Within PET-OMAD-S (machine-learned potential), tetragonal CoNi<sub>2</sub>Si<sub>6</sub> (I4/mmm) is found to have an atomic volume of 12.8 A^3/atom. orthorhombic Hf<sub>2</sub>O<sub>6</sub>Ti (C222) was studied in hybrid DFT (HSE06), where its calculated VBM–CBM gap equals 6.04 eV. tetragonal CdNa<sub>4</sub>Tl<sub>3</sub> (P-4m2) (biaxially strained by -3% in the (100) plane) was studied in revPBE, where its calculated VBM–CBM gap equals 0.00 eV. Within DFT (PBEsol), titanium(IV) oxide(B) (C2/m) is found to have a shortest Ti–neighbor distance in the first coordination shell of 1.768 angstrom and a maximum distance from Ti to its first-shell neighbors of 2.121 angstrom. A 2D sheet of Bi<sub>2</sub>Sc<sub>2</sub>SeTe<sub>5</sub> was studied in DFT (PBEsol), where its mean nearest-neighbor separation equals 2.858 angstrom, its vertical distance between the top and bottom atoms equals 7.163 angstrom, its a equals 4.151 angstrom, its unit-cell parameter b equals 7.339 angstrom and its mean distance between the scandium site and the 6 closest atoms equals 2.910 angstrom. Within DFT (LDA), rock-salt yttrium monoarsenide is found to have an atomic volume of 23.0 A^3/atom. As measured, it has a volume of 24.21 Å³/atom (diffraction). Ba2YTaS6 (Fm-3m) (at 4 GPa) was studied in DFT (PBEsol), where its atomic volume equals 23.9 A^3/atom. Within DFT (r2SCAN), cubic lead zirconate titanate 50/50 (Fm-3m) (P = 7.5 GPa) is found to have an atomic volume of 12.8 A^3/atom. Within DFT (PBEsol), Ru3Ir (Pmm2) (+1.5% biaxial strain in the (010) plane) is found to have an atomic volume of 13.8 A^3/atom. Within DFT (PBEsol), hexagonal MoN<sub>2</sub>Ti (P6<sub>3</sub>/mmc) is found to have a single-crystal elastic constant C33 of 797.7 GPa and a single-crystal elastic constant C44 of 239.6 GPa. Sc2Fe3Ga (P63/mmc) was studied in DFT (PBEsol), where its total magnetic moment per atom equals 0.63 μB per atom. cubic tetranickel nitride was studied in WC, where its density of states within about 0.2 eV of the Fermi energy equals 1.618 states/eV per atom, its electron spin polarization in an energy window around E<sub>F</sub> equals -48.37 % and its highest spin moment of any atom equals 0.634 μB. Tl (Fm-3m) was studied in CHGNet 0.3.0 (machine-learned potential), where its atomic volume equals 31.6 A^3/atom. In the lab, Tl (P63/mmc) shows a volume of 28.57 Å³/atom (297 K, diffraction). Ga3AlO6 (Cm) (at 4 GPa) was studied in HSE06@PBE, where its calculated VBM–CBM gap equals 4.40 eV. In the lab, Al0.5Ga1.5O3 (alloy, monoclinic beta, C2/m) shows a band gap of 5.15 eV (film, XPS energy loss onset). Within DFT (PBEsol), monoclinic gallium sesquioxide is found to have a shortest Ga nearest-neighbor distance of 1.840 angstrom. Within vdW-DF-cx, tetragonal GaS<sub>2</sub>Se<sub>2</sub>V (P-4m2) (biaxially strained by -4.5% in the (001) plane) is found to have a total magnetic moment per atom of 0.16 μB per atom.